Benchmark for SiC6P2H18Cl4 (P21/c)

### Volume
| source | value | notes |
|---|---|---|
| r²SCAN+rVV10 | 10.84 Å³/atom | calculated |
| rVV10 | 10.87 Å³/atom | calculated |
| r²SCAN+D3(BJ) | 10.86 Å³/atom | calculated |
| PET-OMAD-S+D3(BJ) (machine-learned potential) | 10.27 Å³/atom | calculated |
| HSE06+D3 | 11.08 Å³/atom | calculated |
| measured | 11.17 Å³/atom | 120 K, diffraction |